DFT results

In the lab, SnO2 (P42/mnm) shows a volume of 11.92 Å³/atom (diffraction). According to LAK, tin dioxide in P6_422, #181 has a V/N of 23.2 Å^3/atom.

According to PET-MAD-S 1.6 (machine-learned potential), AlGaP2 in P3m1 (-2% biaxial strain in the (0001) plane) has a V/N of 19.8 Å^3/atom.

At the MACE-MPA-0 (machine-learned potential) level, MnCoSSe in P-6m2, #187 shows a V/N of 15.9 Å^3/atom.

According to PBEsol, Sc2InGaO6 in R3, #146 has a V/N of 11.4 Å^3/atom.

At the r2SCAN level, Ba2TiSnO6 in P4/mmm shows a V/N of 13.5 Å^3/atom.

As measured, MoIr (Pmma) has a volume of 14.64 Å³/atom (diffraction). At the r2SCAN level, MoIr in R-3m shows a V/N of 14.8 Å^3/atom.

According to PBEsol, CoNi3Si4 in R3, #146 (+2% uniaxial strain along [0001]) has a V/N of 11.0 Å^3/atom.

Experiment gives unstrained GeF2 (P212121) a volume of 16.73 Å³/atom (diffraction). At the rev-vdW-DF2 level, germanium difluoride in P2_12_12_1, #19 (-4.5% biaxial strain in the (100) plane) shows a V/N of 15.7 Å^3/atom.

According to rev-vdW-DF2, Ge2Si9C in P3m1, #156 has a V/N of 19.3 Å^3/atom.

According to LDA, PZT 50/50 in Pmm2, #25 (+2.4% biaxial strain in the (010) plane) has a V/N of 13.6 Å^3/atom.

According to GFN1-xTB (tight binding), Al3PAs2 in Imm2, #44 (at 3 GPa) has a V/N of 20.7 Å^3/atom.

At the MACE-MPA-0 (machine-learned potential) level, MgSnGe2Sb4 in Cm (+1.5% uniaxial strain along [010]) shows a V/N of 26.8 Å^3/atom.

At the PBEsol level, CsRbSn2I6 in P4/mmm, #123 shows a V/N of 46.6 Å^3/atom.

At the vdW-DF-C09 level, Hf5AlSiC3 in R3m, #160 shows a V/N of 15.2 Å^3/atom.

At the PBE level, PbRuO2S in P4/mmm shows a V/N of 15.5 Å^3/atom.

At the PBEsol level, HfCrFe2 in P4/mmm shows a V/N of 12.7 Å^3/atom.

At the PBE level, HfZrMo4N6 in P3m1, #156 (-0.8% biaxial strain in the (0001) plane) shows a V/N of 10.6 Å^3/atom.

Experimentally, SnPbO3 (Fd-3m) has a volume of 15.39 Å³/atom (diffraction). At the CHGNet 0.3.0 (machine-learned potential) level, SnPbO3 in Amm2, #38 shows a V/N of 14.3 Å^3/atom.

According to PBE+D3, In4B4As3Sb5 in Pmm2, #25 has a V/N of 24.1 Å^3/atom.

Experimentally, CuInO2 (R-3m) at ambient pressure has a volume of 13.60 Å³/atom (diffraction). According to PBE, copper indium oxide in P4mm, #99 (at 8 GPa) has a V/N of 11.5 Å^3/atom.

At the rSCAN level, HgMgSeTe in R3m, #160 shows a V/N of 31.1 Å^3/atom.

At the PBEsol level, HfSn3Se8 in Pm-3m (at 2 GPa) shows a V/N of 24.1 Å^3/atom.

At the r2SCAN level, MgTi2O4 in Fd-3m (-0.8% biaxial strain in the (001) plane) shows a V/N of 10.7 Å^3/atom.

According to PBE, ScGa2AlO6 in R3 (R3 order with 54% unlike pairs) has a V/N of 10.2 Å^3/atom.

Experimentally, SiC (P3m1) has a volume of 10.34 Å³/atom (diffraction). According to SevenNet-0 (machine-learned potential), 10H-SiC in P3m1 has a V/N of 10.5 Å^3/atom.

At the SevenNet-l3i5+D3(BJ) (machine-learned potential) level, Y2HfTiO7 in Cm, #8 (-2% biaxial strain in the (010) plane) shows a V/N of 15.4 Å^3/atom.

According to LDA, Zn2GaSc3O8 in Cm has a V/N of 11.4 Å^3/atom.

When SiO2 (C2221) is measured, the volume is 15.08 Å³/atom (diffraction). According to revPBE, orthorhombic tridymite (silica) in C222_1, #20 has a V/N of 16.2 Å^3/atom.

According to PW91, Al2Ga2PSb3 in Amm2, #38 (at 1.5 GPa) has a V/N of 27.3 Å^3/atom.

At the r2SCAN level, GaAlAs2 in Pmc2_1, #26 shows a V/N of 22.8 Å^3/atom.

According to PBEsol, Ga4Br7 in R-3m, #166 has a V/N of 30.1 Å^3/atom.

According to PBE+D3(BJ), TaW3S8 in Pmm2, #25 (at 4 GPa) has a V/N of 16.7 Å^3/atom.